DFT results

MACE-MPA-0+D3(BJ) (machine-learned potential) run on rutile HfO2 (space group P42/mnm) finished: energy of formation = -3.8 eV/atom; vs observed: HfO2 (monoclinic, P21/c): formation enthalpy = -1113 kJ/mol (298 K)
r2SCAN+rVV10 run on anti-CdI2-type OTi2, manganese dopant on a titanium site, sublattice concentration 1/18 finished: density of states within about 0.4 eV of the Fermi level = 0.411 states/eV per atom, spin polarisation near the Fermi level = 17.20 %, net spin moment of the cell = 3.735 μB, largest spin moment on one atom = 3.691 μB
LDA run on ZrTiNi2Ge2 (space group P-4m2) finished: volume = 15 Å³/atom
r²SCAN run on AuIn2Sc3 (space group P4/mmm) finished: lattice constant a = 3.348 Å, lattice constant c = 11.45 Å
mBEEF run on CdZn3Se4 (space group Pmm2), Li substituting for Zn (site 2 of 2), 1 in 12 finished: calculated widest gap near the Fermi level = 1.911 eV, calculated gap between filled and empty levels = 0.000 eV; vs observed: CdZn3Se4 (alloy, F-43m): band gap = 2.46 eV (film, 15 K, photoluminescence)
HSE06 run on BrClHTl (space group Cm), (010) surface, 10.0 Å slab finished: ionization energy = 6.6 eV
PBEsol run on ordered Mg2.5Zn0.5Ag (space group Pbam), neutral missing zinc atom, 32-atom simulation cell finished: density of states within about 0.4 eV of the Fermi level = 0.312 states/eV per atom
HSE03 run on Ag4AlAu (space group Cmmm), (010) surface, 12.5 Å slab (remark: doubtful: it includes the strain energy of another functional's geometry) finished: surface energy = 0.9 J/m2
PBEsol run on Co2La2Mg3 (space group C2/m), (100) surface, 9.9 Å slab finished: work function = 2.9 eV
r²SCAN run on ClCrO (space group Pmmn) finished: net moment = 1.0 μB/atom
HISS run on ordered Mg0.5Hg0.5S (space group Cm), (010) surface, 3.8 Å slab finished: electron affinity = 3.4 eV
r²SCAN run on In2TeS4 (space group I4/m), (100) surface, 7.3 Å film finished: surface energy = 0.2 J/m2
GLLB-SC run on Ga2SSeTe (space group Cc) finished: calculated band gap = 2.8 eV
PBEsol run on Ge6Rh7Sc4 (space group Im-3m), silicon dopant on a germanium site, sublattice concentration 1/12 finished: substitution energy = -0.4 eV
PBEsol+DMFT run on Fe6Ge6Zr (space group P6/mmm), neutral iron-on-germanium antisite (site 2 of 3), 39-atom simulation cell (remark: not the ground state) finished: largest lasting moment of a d shell in the paramagnet = 2.400 μB, largest instantaneous moment of a d shell = 2.709 μB
PBEsol+DMFT run on Ni5Rh4, film with its surfaces parallel to the (100) planes, film thickness ~8 Å, {110}-oriented with respect to the parent cubic axes finished: largest lasting moment of a d shell in the paramagnet = 0.655 μB, largest instantaneous moment of a d shell = 1.282 μB, mass enhancement of the quasiparticles = 1.922
HISS run on La2Ni2GeSi (space group P-6m2) finished: density of states within about 0.4 eV of the Fermi level = 0.559 states/eV per atom
r²SCAN run on AgAuGe2La (space group I-4m2), nickel dopant on a gold site, with 11.1% nickel finished: lattice constant a = 4.391 Å, lattice constant c = 10.71 Å, mean distance from the doped site to its 4 nearest neighbours = 2.438 Å, change in volume per atom = -0.937 %
r2SCAN+rVV10 run on alpha-Cl3Tc, ruthenium dopant on a technetium site, sublattice concentration 1/6 finished: net spin moment of the cell = 1 μB
r²SCAN run on Al2In5N2P5 (space group Imm2) finished: lattice constant a = 3.866 Å, lattice constant b = 3.942 Å, lattice constant c = 38.17 Å
r²SCAN run on Cu4Y3Zn2 (space group C2/m), (110) surface, 11.6 Å slab finished: mean distance to the nearest neighbour = 2.610 Å, distance between the film's outermost nuclei = 10.41 Å, shortest distance between two atoms = 2.388 Å
r²SCAN run on La3Pd2Sn4 (space group C2/m), lutetium dopant on a lanthanum site (8-fold site), sublattice concentration 1/12 finished: density of states within about 0.4 eV of the Fermi level = 0.511 states/eV per atom
r²SCAN run on AlCd4S12Zn7 (space group P3m1), middle one of the dopant pairs (remark: doubtful: the reference from which the result counts may be unsound) finished: interaction energy of the pair (negative for attraction) = 0.118 eV
BEEF-vdW run on HfAu5 (space group C2/m), (100) surface, 8.8 Å film finished: work function = 5.1 eV